{"compound": "monoclinic Rb4CuAu3O8", "space_group": "Cm", "method": "r2SCAN", "remark": "doubtful: two programs disagree under PBEsol", "theoretical band gap [eV]": 0.99}
{"compound": "orthorhombic CoGe(100) surface", "space_group": "Pnma", "system": "10.7 Å thick layer", "observed": "bulk CoGe (P213): band gap = 0 eV (metallic, no gap)", "method": "HSE06", "theoretical band gap [eV]": 0.00}
{"compound": "rhombohedral Sc4Co2Au", "space_group": "R-3m", "method": "LDA", "theoretical band gap [eV]": 0.00}
{"compound": "triclinic BeZnHg3Te5", "space_group": "P1", "method": "HSE06", "theoretical band gap [eV]": 1.09}
{"compound": "tetragonal TlAlPo2", "space_group": "I4/mcm", "method": "HSE06", "theoretical band gap [eV]": 0.69}
{"compound": "tetragonal YScCu", "space_group": "P4/nmm", "method": "r2SCAN+SOC", "theoretical band gap [eV]": 0.00}
{"compound": "trigonal CsHgInCl6(11-20) surface", "space_group": "P312", "system": "13.5 Å thick layer", "method": "HISS", "theoretical band gap [eV]": 4.95}
{"compound": "tetragonal Ba4Ru4As3P", "space_group": "I4mm", "method": "HSE06", "theoretical band gap [eV]": 0.00}
{"compound": "tetragonal MoSn2O6(001) surface", "space_group": "P42/mnm", "system": "14.6 Å thick layer", "method": "HSE06", "remark": "doubtful", "theoretical band gap [eV]": 0.62}
{"compound": "Ti4Nb3Pt2", "system": "film, in (10-10) orientation,, ~8 Å thick, indexed on the ordered crystal's axes, outermost Pt replaced by Pd", "method": "HSE06", "theoretical band gap [eV]": 0.00}
{"compound": "tetragonal NbPd2(100) surface", "space_group": "I4/mmm", "system": "10.0 Å thick layer", "method": "HSE06", "theoretical band gap [eV]": 0.00}
{"compound": "NbRhAl2", "system": "film, in (110) orientation,, ~8 Å thick, indexed on the ordered crystal's axes, outermost Al replaced by Co", "method": "HISS", "theoretical band gap [eV]": 0.00}